Calculated properties

PBE force theorem, Monte Carlo gives KLaO6Tc2 (space group Pmma) (transition: Néel) a Néel temperature T_N from force-theorem exchange parameters of 586 K.
DFT-HSE06 predicts that o-CsCu5S3 has a theoretical direct band gap of 1.24 eV. In experiments on CsCu5S3 (Pmma), the band gap is 1.41 eV (UV-vis diffuse reflectance).
DFT-PBE predicts that lithium hexaboride (LiB6) (space group F-43m) has a ΔHf of -0.04 eV atom⁻¹.
DFT-r2SCAN gives Al2PdRh (space group Fm-3m) a V/N of 13.7 Å3/atom.